WC predicts that AlGaBeSe4 (#82) (ε_biax = +1.6% in the (001) plane) has a strain energy per atom of 2.374 meV/atom and an average in-plane stress (tensile positive) of 1.115 GPa.
HSE06 gives TiNbVW (F-43m) (at 6 GPa) a volume per atom of 15.3 Å3/atom.
LDA predicts that GaAu3Sr2 (#25) has a density of states within about 0.2 eV of the Fermi energy of 0.527 states/eV per atom.
r2SCAN gives zinc blende magnesium telluride (uniaxial strain ε = -2% along [110]) a calculated density of 3.770 g/cc, an average nearest-neighbor distance ⟨d_NN⟩ of 2.787 Å, a min. Te–1NN distance of 2.787 Å, a longest Te bond length in the first coordination shell of 2.795 Å and an average transverse strain of 0.644 %. Experimentally, unstrained MgTe (wurtzite, P63mc) has a density of 3.85 g/cm³.
PBE0+SOC predicts that Zn2Mg2S3Te (#38) has a theoretical bandgap of 2.58 eV.
HSE06 predicts that Ga4N2PAs (#6) has a volume per atom of 16.2 Å3/atom.
r2SCAN predicts that SrGaN (P4/nmm) has a volume per atom of 18.7 Å3/atom.
r2SCAN+rVV10 gives CrO2 (Pa-3) a theoretical bandgap of 0.00 eV.
PBEsol predicts that PdPtTiMg (#216) has a compression modulus of 158 GPa.
PBEsol predicts that Rh4CdMg3Ge2 (#8) has a density of states within about 0.4 eV of the Fermi energy of 0.428 states/eV per atom, a Hill shear modulus of 44.90 GPa, an E_Hill of 119.0 GPa, a maximum zone-centre phonon frequency ω_max of the modelled cell of 324.0 cm^-1, a Poisson's ratio from the Hill-averaged bulk and shear moduli of 0.325 and a longitudinal sound speed in the polycrystalline material of 4.860 km s⁻¹.
r2SCAN+D3(BJ) gives MgCd3S3Se (Cm) a mean clamped-ion dielectric constant of 5.113 and a directionally averaged long-wavelength refractive index of 2.261.
BEEF-vdW gives PtNi2Co3 (P4/mmm) a volume per atom of 12.0 Å3/atom.
AM05 gives TlLiS (#156) (shear strain of +3.38% between the [0001] and [1-100] directions) a mean clamped-ion dielectric constant of 6.474 and a directionally averaged long-wavelength refractive index of 2.544.
vdW-DF3-opt1 gives IrRhIn2 (P4/mmm) a formation energy of -0.25 eV/atom.
PET-MAD-S 1.6 (machine-learned potential) predicts that AlMg2Ca3 (#123) has an elastic stiffness constant C44 of 33.54 GPa, a Poisson's ratio from the Hill-averaged bulk and shear moduli of 0.245, a longitudinal sound speed in the polycrystalline material of 5.332 km s⁻¹, a polycrystalline transverse sound velocity of 3.100 km s⁻¹ and a Debye temperature from elastic constants of 331.1 K.
PBEsol predicts that HfZrCSe (P63mc) (on the lattice of HfZrCS) has a basal-plane ρ_e-ph at 300 K of 9.684 μΩ-cm, a ρ_ph(300 K) along c of 15.15 μΩ-cm, an electron-phonon interaction constant lambda of 0.108 and a mean free path of electrons at 300 K of 31.45 nm.
LDA predicts that Ba2RuRhGe2 (P-4m2) has a density of states within about 0.2 eV of the Fermi energy of 0.598 states/eV per atom.
PBEsol gives In2Sr4CaBaO2 (#139) a volume per atom of 27.0 Å3/atom.
r2SCAN predicts that ZnMgLi2N2 (#160) has a static dielectric constant ε_0 of 12.0.
BEEF-vdW gives BaSi2 (P6/mmm) (-1% uniaxial strain along [11-20]) a density of states within about 0.2 eV of the Fermi energy of 0.627 states/eV per atom, a mean Fermi speed of 5.385 10⁵ m/s, a strain energy per atom of -0.831 meV/atom and a σ (uniaxial, tension positive) of 0.107 GPa.
r2SCAN gives TiHfCSi (#31) a density of states within about 0.2 eV of the Fermi energy of 0.336 states/eV per atom.
PBEsol predicts that orthorhombic barium indate (+2% biaxial strain parallel to (001), zero out-of-plane strain) (remark: doubtful) has a static dielectric constant ε_0 of 18.1.
vdW-DF3-opt2 gives CuAl2-type FeZr2 a density of states within about 0.4 eV of the Fermi energy of 1.101 states/eV per atom.
revTPSS predicts that InTaO4 (indium tantalate) (#65) (at the lattice parameters of GaTaO4) has a theoretical lowest direct bandgap of 2.880 eV.
HISS gives Na2RbSbO4 (#121) (+3% biaxial strain parallel to (001), zero out-of-plane strain) a theoretical bandgap of 5.22 eV.
r2SCAN+D3(BJ) gives In3ScO6 (R-3) (on the lattice of Y3ScO6) a theoretical lowest direct bandgap of 2.192 eV.
optB86b-vdW predicts that Mg2Cd2SeTe3 (#160) has a volume per atom of 32.6 Å3/atom.
r2SCAN predicts that MnNa3H6 (#148) (remark: without LO-TO splitting) has a highest Γ-point phonon frequency of 1787 cm^-1.
r2SCAN+D3(BJ) predicts that VF5 (Cc) (at 0.5 GPa) has a calculated density of 3.021 g/cc, an average nearest-neighbor distance ⟨d_NN⟩ of 1.720 Å and a longest F bond length in the first coordination shell of 1.734 Å.
r2SCAN predicts that Al2Ga2Sb3As (#25) has a calculated density of 4.782 g/cc, an average nearest-neighbor distance ⟨d_NN⟩ of 2.597 Å, a unit-cell parameter a of 4.273 Å, a b-axis length of 4.276 Å, a c-axis length of 12.04 Å and an average Sb-site bond length (4 nearest neighbors) of 2.645 Å.
MACE-MPA-0 (machine-learned potential) predicts that TaHfSi2CGe3 (#8) (remark: without LO-TO splitting) has a highest Γ-point phonon frequency of 626 cm^-1.
HSE06 gives MgZn3S4 (P-43m) (-4.5% biaxial strain in the (001) plane) a theoretical bandgap of 3.60 eV. When Zn0.75Mg0.25S (alloy, P63mc) is measured, the band gap is 3.95 eV (film, 300 K, optical transmission).